DFT results

Mg2ZrRh4Ge (space group P4/mmm); HSE06 (remark: without LO-TO splitting); highest zone-center phonon: 356 cm⁻¹
Cu2MgSnSTe3 (space group Cm); PBEsol; volume: 26.8 Å³ per atom
MoNi3 (space group Pmmn); OFR2; density of states within about 0.2 eV of the Fermi level: 0.768 states/eV per atom
HfPd8 (space group I4/mmm); r2SCAN+rVV10; density of states within about 0.2 eV of the Fermi level: 0.861 states/eV per atom
CaAg6Pb2 (space group P4/mmm); MACE-MPA-0 (machine-learned potential) (remark: without LO-TO splitting); highest zone-center phonon: 138 cm⁻¹
Zr2CoNiBi2 (space group P-4m2); HSE06; theoretical band gap: 0.00 eV
Ti7AlN2 (space group Fm-3m); LDA; theoretical band gap: 0.00 eV
Ba2Y2O4IBr (space group P4mm); r2SCAN (remark: doubtful: two programs disagree under PBEsol); hole mass (harmonic mean over directions): 2.700 m_e
Sn13C (space group I-4m2); r2SCAN; volume: 32.2 Å³ per atom
PbGe3C2 (space group P3m1), -0.75% biaxial strain parallel to (11-20); r2SCAN; volume: 17.7 Å³ per atom
K2Ag2TiS4 (space group P2), C222 order with 50% unlike pairs; r2SCAN; energy relative to the C222 order with 100% unlike pairs: 33.93 meV/atom
Hg2Ge2SeS (space group P21/m); LDA (remark: doubtful: it includes the strain energy of another functional's geometry); energy relative to the Pmm2 order: -18.26 meV/atom
V5Ge (space group Cmmm); HSE06; density of states within about 0.2 eV of the Fermi level: 0.449 states/eV per atom
Fe5Co2Pt (space group R3m); MACE-MPA-0 (machine-learned potential) (remark: without LO-TO splitting); highest zone-center phonon: 253 cm⁻¹
AlPGeS (space group P3m1), same cell size and shape as AlPSiS; rev-vdW-DF2; elastic constant C13: 17.14 GPa; elastic constant C33: 40.97 GPa; elastic constant C44: 9.91 GPa; Poisson's ratio (Hill average): 0.266
Mg2Cd8S6TeSe3 (space group Pm), pressurized to 6 GPa; HSE06; theoretical smallest direct gap: 1.942 eV
SnZrBr6 (space group C2/m); vdW-DF; theoretical band gap: 2.08 eV
Mg4SnSiO8 (space group P3m1), +1% axial strain in the [1-100] direction; r2SCAN; lattice constant a: 6.050 Å; lattice constant c: 5.010 Å; density: 3.923 g/cm³; mean distance to the nearest neighbour: 1.857 Å; shortest distance from O to its first shell of neighbours: 1.645 Å; longest distance from O to its first shell of neighbours: 2.129 Å
La6SnPb2 (space group Amm2), same cell size and shape as La6GePb2; HSE06; theoretical band gap: 0.00 eV
rutile IrO2; SCAN; volume: 10.6 Å³ per atom; vs lab value: volume = 10.68 Å³/atom (diffraction)
Nb5CoZn4 (space group P4/mmm); HSE06; formation energy: -0.10 eV per atom
Ti2MnAu2CoAl2 (space group P-4m2); LDA (remark: doubtful: it includes the strain energy of another functional's geometry); formation energy: -0.39 eV per atom
Ge3Si3N8 (space group R3), +1.5% biaxial strain in the (0001) plane; PET-MAD-S 1.6+D3(BJ) (machine-learned potential); energy relative to the unstrained cell: 7.960 meV/atom; mean in-plane stress, positive in tension: 8.131 GPa
davemaoite (CaSiO3) (space group Pm-3m), -1.5% axial strain in the [001] direction; TASK; electron effective mass: 0.46 electron masses